We ran PBEsol on α-zirconium monosilicide (under biaxial strain of -2.4% in the (001) plane) and found that its a is 6.782 Å, its b lattice parameter is 3.684 Å, its lattice constant c is 5.346 Å, its theoretical density is 5.933 g/cm³, its average nearest-neighbor distance ⟨dNN⟩ is 2.544 Å and its shortest Si–neighbor distance in the first coordination shell is 2.420 Å. As measured, ZrSi (Pnma) has a = 6.993, b = 3.784, c = 5.3 Å (powder, Debye-Scherrer XRD, on the paper's own axes). As measured, unstrained ZrSi (FeB type, Pnma) has a density of 5.66 g/cm³.